## GSO (gadolinium oxyorthosilicate), substitutional fluorine on the oxygen site (site 2 of 5), site fraction 1/20
hybrid DFT (HSE06) results
computed maximum bandgap in the neighbourhood of the Fermi energy: 6.041 eV
computed E_gap (HOMO-LUMO): 0.000 eV
lab value: undoped Gd2SiO5 (P21/c): band gap 5.95 eV

## BiSF (Pnma), neutral H interstitial, 24-atom cell
HSE06+D3(BJ) results
computed maximum bandgap in the neighbourhood of the Fermi energy: 2.477 eV
computed E_gap (HOMO-LUMO): 0.000 eV

## orthorhombic vanadium pentoxide (#59), substitutional manganese on the vanadium site, site fraction 1/8
r2SCAN+rVV10 results
remark: doubtful
computed maximum bandgap in the neighbourhood of the Fermi energy: 0.777 eV
lab value: undoped V2O5 (Pmmn): band gap 2.06 eV (powder, diffuse reflectance)

## monoclinic MgZnSnO₄ (magnesium zinc tin oxide) (#8), neutral tin vacancy (4-fold site), supercell of 28 atoms
r2SCAN50 results
remark: doubtful
computed maximum bandgap in the neighbourhood of the Fermi energy: 1.054 eV
computed E_gap (HOMO-LUMO): 0.000 eV

## trigonal Cd₂Zn₂SSe₃ (#156)
hybrid DFT (HSE06) results
computed maximum bandgap in the neighbourhood of the Fermi energy: 1.870 eV
computed E_gap (HOMO-LUMO): 1.870 eV

## Al2O3 (Pbcn)
rMGGAC results
computed maximum bandgap in the neighbourhood of the Fermi energy: 6.810 eV
computed E_gap (HOMO-LUMO): 6.810 eV
lab value: Al2O3 (phase not stated): band gap 8.8 eV (direct)

## rhombohedral SrZnC₂O₆ (#148)
DD-r2SCANH results
computed maximum bandgap in the neighbourhood of the Fermi energy: 8.360 eV
computed E_gap (HOMO-LUMO): 8.360 eV

## tetragonal In₅GaP₄As₂ (#115)
hybrid DFT (HSE06) results
computed maximum bandgap in the neighbourhood of the Fermi energy: 1.044 eV
computed E_gap (HOMO-LUMO): 1.044 eV